a photovoltaic cell's simulation (drift-diffusion, with HSE06's gap and AMSET on r2SCAN's bands) predicts that YAs3Te6 (space group P21/m) has a power conversion efficiency under 638 nm laser illumination of 0.96 %, a FF under 638 nm laser irradiation of 34 %, a J$_{sc}$/P$_{in}$ (638 nm laser) of 514 mA/W and an open-circuit voltage (V$_{OC}$) at a laser wavelength of 638 nm of 0.05 V.

r²SCAN predicts that the (111) surface of Sc2CuSi3 (space group Fmmm) has a work function φ of 4.36 eV.

HSE gives defect chalcopyrite CdGa2Te4 (space group I-4) a calculated min. direct gap of 2.02 eV and a calculated E$_g$ (with SOC) of 1.71 eV.

r²SCAN gives FeNi$_7$ (space group P4/mmm, no. 123) a largest atomic magnetic moment of 3.12 μB, a magnetisation μ$_{0M}$ of 1.09 T, an abs(P(E$_F$)) of 72 % and a ferromagnetic stabilization energy relative to the lowest competing magnetic order of 34 meV per magnetic atom.

r2SCANh predicts that CaO$_2$V (space group R$\bar{3}$m, no. 166) has a heat of formation of -2.86 eV atom⁻¹.

r²SCAN gives a (10$\bar{1}$0) slab of C14 Mg$_2$Tb a surface energy γ of 0.95 J m⁻².

HSE gives columbite CaNb$_2$O$_6$ a calculated energy band gap of 5.47 eV.

r²SCAN gives HfN$_4$Zr$_2$ (space group I$\bar{4}$2d, no. 122) a bulk modulus B$_0$ of 202 GPa.

r²SCAN predicts that the (211) surface of Fe8Al (space group I4/mmm) has a surface energy γ of 2.48 J m⁻².

GGA-PBEsol predicts that Co$_3$Ga$_2$V$_3$ (space group Pn$\bar{3}$m, no. 224) has a largest atomic magnetic moment of 0.58 μB, a magnetisation μ$_{0M}$ of 0.20 T, an abs(P(E$_F$)) of 1 % and a ferromagnetic stabilization energy relative to the lowest competing magnetic order of 16 meV per magnetic atom.

r²SCAN predicts that AlFeMn (space group P6$_3$/mmc, no. 194) has a net spin moment of 1.98 μB per atom.

r²SCAN predicts that orthorhombic CaMoO$_3$ has a largest atomic magnetic moment of 0.86 μB, a magnetisation μ$_{0M}$ of 0.00 T and a ferromagnetic stabilization energy relative to the lowest competing magnetic order of -90 meV per magnetic atom.

r2SCANh predicts that Ca$_3$O$_7$Sn$_2$ (space group Cmc2$_1$, no. 36) has a heat of formation of -2.61 eV atom⁻¹.

r²SCAN gives CaHg$_8$ (space group I4/mmm, no. 139) a heat of formation of -0.20 eV atom⁻¹.

r²SCAN gives Al$_2$N$_3$Y (space group Cmc2$_1$, no. 36) a heat of formation of -1.64 eV atom⁻¹.

r²SCAN gives GeZr (space group Pnma, no. 62) a heat of formation of -0.88 eV atom⁻¹.

HSE06 fit to orders gives BaCoO$_2$ (space group P3$_1$21, no. 152) (transition: Néel) a Néel temperature in the mean-field approximation from a fit to HSE06 energies of magnetic configurations of 265 K, a Curie-Weiss temperature from HSE06 energy mapping of -279 K, a HSE06 spin-wave bandwidth from exchange constants fitted to magnetic orderings of 46 meV and a magnon velocity from HSE06 energy mapping of 15.3 km s⁻¹.

r²SCAN gives N$_4$YZr$_3$ (space group Cmmm, no. 65) a net spin moment of 0.00 μB per atom.

Experiment gives ThC (Fm-3m) a Debye temperature of 262 K (calorimetric, heat capacity). r2SCAN, from the elastic constants predicts that rock-salt ThC (space group Fm-3m) has a longitudinal elastic wave velocity of the polycrystalline aggregate of 4.82 km s⁻¹, a transverse elastic wave velocity v$_t$ of the polycrystalline material of 2.73 km s⁻¹ and a Debye temperature θ$_D$ calculated from elastic constants of 336 K.

GGA-PBEsol gives B$_6$Ta$_3$Ti$_2$ (space group Cmmm, no. 65) a density of 10.41 g cm⁻³, a decomposition energy (negative if stable) of 23 meV atom⁻¹ and a D(E$_F$) of 0.18 per eV per atom.

r2SCAN+rVV10 predicts that CaMg$_2$P$_2$ (space group P$\bar{3}$m1, no. 164) has a density of 2.34 g cm⁻³, a decomposition energy (negative if stable) of -113 meV atom⁻¹ and a cohesive energy of 3.73 eV atom⁻¹.

the RPA on the spins' coupling (on r2SCAN+U's orbitals) predicts that CaLaFeTaO6 (space group Pc) (remark: too small to rank the orders) has an energy of antiparallel relative to parallel spins in the random phase approximation of -3 meV per magnetic atom.

r2SCAN+DMFT at 600 K with a fixed double counting, paramagnetic predicts that Al$_4$FeGd (space group Pmma, no. 51) has an E$_g$ (DMFT, paramagnetic) of 0.0 eV, a DMFT mass enhancement 1/Z of 1.22, a linear specific-heat coefficient γ (DMFT, per f.u.) of 7.2 mJ/(mol K²), an equal-time local moment from DMFT of 1.642 μB and a local magnetic moment at long times in dynamical mean-field theory of 0.24 μB.

r²SCAN predicts that O$_6$Sr$_3$V (space group P$\bar{1}$, no. 2) has a bulk modulus B$_0$ of 94 GPa.